Calculated properties

formula, space group, case, functional, volume [Å³ per atom], lab value
Sb, #141, -, DFT (LDA), 28.1, "Sb (R-3m): volume = 29.99 Å³/atom (78 K, diffraction)"
Al3IrRh2, #123, -, DFT-PBEsol, 13.2, -
Ba2BrClH2O2, #156, "m/n superlattice, m = 1, n = 1", DFT-HSE06, 22.9, -
ScInSe2, R3m, -, DFT-PBEsol, 24.3, -
CaCdP, #12, -, DFT-HSE06, 24.3, -
hexagonal NV2, -, -, DFT (LDA), 9.9, -
ordered KBr0.5Cl0.5, #123, "m/n superlattice, m = 3, n = 3", SCAN+rVV10, 32.6, -
Cu3Li, #221, -, DFT (LDA), 10.7, -